Simulation summary

formula; symmetry; case; experimental value; theory; remark; result
Ga₂In₂N₃Sb; R3m, no. 160; at 4 GPa; -; PBEsol; -; DOS near EF (about ±0.2 eV) 0.170 states/eV per atom
Ga₃ZnCa; I4̄m2, no. 119; -; -; WC; -; ΔHf -0.40 eV per atom
SnGaMn; I4mm, no. 107; (001) in-plane biaxial strain of +1.5%; -; LDA; -; "DOS near EF (about ±0.4 eV) 0.786 states/eV per atom; largest local spin magnetic moment μ_spin 3.028 Bohr magnetons"
InZrY; P6₃/mmc, no. 194; -; -; rev-vdW-DF2; -; calculated E_gap 0.00 eV
MnFe₃Ta₂; R3̄m, no. 166; -; -; r²SCAN; without LO-TO splitting; top zone-centre optical mode 413 cm^-1
SrSn2Te3; P-3m1; -; -; rSCAN; -; reciprocal of the direction-averaged inverse hole effective mass 0.173 m_0
PSeCl; R3m, no. 160; -; -; r²SCAN+D3(BJ); -; atomic volume 22.1 A^3/atom
Sn₂LaBaO₆; Fm3̄m, no. 225; -; -; LDA; -; ΔHf -2.50 eV per atom
SnPd₂AgAu₂; P4̄m2, no. 115; -; -; PET-OMat-S (machine-learned potential); doubtful: the cell is unstable against strain in DFT; "stiffness matrix element C11 90.79 GPa; stiffness matrix element C12 108.0 GPa; stiffness matrix element C13 80.82 GPa; stiffness matrix element C33 129.1 GPa; stiffness matrix element C44 30.11 GPa"
CsCl-type PdMn; -; (110) in-plane biaxial strain of +2%; -; HISS; not the ground state; magnetization M 2.45 μ_B/atom
Sc₂Si₄O₁₁; P1̄, no. 2; -; -; GW (G0W0@r²SCAN); -; calculated lowest direct band-gap energy E_dir 7.411 eV
In2Ga2AsSb3; Cm; at 3 GPa; -; r²SCAN; -; softest optical mode frequency at q = 0 (negative if unstable) 35.70 cm^-1
LiPt₅; P4/mmm, no. 123; -; -; r²SCAN; -; atomic volume 14.7 A^3/atom
TaV₂MoC₄; Pmm2, no. 25; -; -; PET-OMAD-S (machine-learned potential); -; atomic volume 9.7 A^3/atom
RhPt; P4/nmm; -; -; HSE12; -; atomic volume 14.3 A^3/atom
θ-MnN; -; -; -; r²SCAN+rVV10; -; magnetization M 0.00 μ_B/atom
Ca8N2Sb2TeSe; Amm2; -; -; r²SCAN0; -; calculated lowest direct band-gap energy E_dir 2.753 eV
Ga₂Cs₂As₂O; C2/m, no. 12; [100]–[010] shear strain: +6.75%; -; PBEsol; -; softest optical mode frequency at q = 0 (negative if unstable) 48.89 cm^-1
Ga2AlP3; C222; -; -; PET-MAD-S 1.6+D3(BJ) (machine-learned potential); -; "mean κ_lat (T = 300 K) 37.68 W/(m K); mean κ_lat of the monoisotopic crystal at T = 300 K 38.55 W/(m K)"
pyrochlore Sc₂Si₂O₇; Fd3̄m, no. 227; biaxially strained by -3% in the (111) plane, cell otherwise fixed; unstrained Sc2Si2O7 (thortveitite, C2/m): refractive index = 1.793 (single crystal, at 589 nm, middle principal value); r²SCAN+D3(BJ)-ATM; -; "softest optical mode frequency at q = 0 (negative if unstable) 81.83 cm^-1; mean clamped-ion dielectric constant 4.067; n∞ (orientational average) 2.017; double refraction (ne − no) 0.004"
LuLiSi₂O₆; R3̄, no. 148; -; -; r²SCAN+D3(BJ)-ATM; -; atomic volume 10.2 A^3/atom
ordered Sr₀.₇₅Ca₀.₂₅Se; Cmmm, no. 65; -; -; PET-OMat-S+D3(BJ) (machine-learned potential); -; "Voigt–Reuss–Hill shear modulus 30.10 GPa; E_Hill 73.82 GPa; highest zone-center phonon frequency of the computed cell 200.4 cm^-1; isotropic Poisson ratio (VRH) 0.226; longitudinal acoustic velocity (polycrystalline average) 4.376 km s⁻¹; transverse elastic wave velocity in the polycrystal 2.603 km s⁻¹"
Zn₃Rh₂Y; P6/mmm, no. 191; -; -; PBEsol; -; "stiffness matrix element C33 257.1 GPa; stiffness matrix element C44 61.49 GPa; isotropically averaged Drude plasma energy 4.770 eV; Drude plasma frequency for light polarized in the basal plane 4.216 eV; c-axis Drude plasma frequency 5.720 eV; ρ × λ (directional average) 12.07 10⁻¹⁶ Ω m²"
Ta; Im-3m; -; volume = 18.01 Å³/atom (diffraction); PET-MAD-S 1.6 (machine-learned potential); -; atomic volume 18.1 A^3/atom